Simulation summary

When TiS (titanium(II) sulfide) (space group P63/mmc, No. 194) (-1.6% equibiaxial strain in (10-10)) is calculated with r²SCAN, the mean atomic volume is 15 Å3/atom. Experiment gives unstrained TiS (P63/mmc) a volume of 15.18 Å³/atom (diffraction).
When Cs4TlI3Cl2 (space group P1, No. 1) is calculated with r²SCAN, the mean atomic volume is 50 Å3/atom.
We ran r²SCAN on CrB-type ScSi (space group Cmcm) and found that its mean atomic volume is 18 Å3/atom.
When Cs2AgAuTe2 (space group Amm2) is calculated with HSE12s, the mean atomic volume is 38 Å3/atom.
When TlGeI3 (space group R-3) is calculated with HISS, the mean atomic volume is 45 Å3/atom.
When Mg2ScSn (space group P4/mmm, No. 123) (P = 2 GPa) is calculated with HSE06, the mean atomic volume is 21 Å3/atom.
We ran r²SCAN on NbRhCu4 (space group F-43m, No. 216) and found that its mean atomic volume is 13 Å3/atom.
We ran GGA-PBEsol on La2Ta3NbIr4 (space group C222) and found that its mean atomic volume is 21 Å3/atom.
We ran MACE-MPA-0 (machine-learned potential) on BaSr3Bi2O (space group Immm, No. 71) and found that its mean atomic volume is 34 Å3/atom.
We ran LDA on NbRhCo2 (space group P4/mmm, No. 123) and found that its mean atomic volume is 12 Å3/atom.
When CsNdO2 (space group R-3m, No. 166) (P = 4 GPa) is calculated with r²SCAN, the mean atomic volume is 19 Å3/atom. In experiments on CsNdO2 (P63/mmc) at ambient pressure, the volume is 20.03 Å³/atom (diffraction).
We ran r²SCAN on LiHg2BSe4 (space group I-4, No. 82) and found that its mean atomic volume is 23 Å3/atom.
When Nb4B2SnAs (space group P-6m2, No. 187) is calculated with WC, the mean atomic volume is 15 Å3/atom.
We ran PBEsol+U on MgZnGeSiP4 (space group I-4, No. 82) and found that its mean atomic volume is 20 Å3/atom.
When Ir2Cu2Pd (space group R-3m, No. 166) is calculated with LDA, the mean atomic volume is 13 Å3/atom.
We ran r²SCAN on AgBS2 (space group C2/c, No. 15) and found that its mean atomic volume is 20 Å3/atom.
When Rh2NiGe (space group P4/mmm) is calculated with r²SCAN, the mean atomic volume is 13 Å3/atom.
We ran GGA-PBEsol on Zr2FeZn3 (space group R-3m, No. 166) and found that its mean atomic volume is 15 Å3/atom.
We ran OFR2 on CdHfZn (space group I4mm) and found that its mean atomic volume is 18 Å3/atom.
We ran PET-OMat-S (machine-learned potential) on Zr2Ir3Cd2 (space group R-3m, No. 166) ([1-100] axis strained uniaxially by -1.2%) and found that its mean atomic volume is 19 Å3/atom.
When AlBN2 (space group Pmn21, No. 31) (+3% equibiaxial strain in (100)) is calculated with r²SCAN, the mean atomic volume is 8 Å3/atom.
When Ba2HgGe (space group Fm-3m, No. 225) is calculated with PET-OMAD-S (machine-learned potential), the mean atomic volume is 33 Å3/atom.
When Cd2HgSeTe2 (space group Imm2, No. 44) is calculated with PBEsol+D3(BJ), the mean atomic volume is 31 Å3/atom.
We ran HSE06 on K2BeO2 (space group I4/mmm, No. 139) and found that its mean atomic volume is 19 Å3/atom.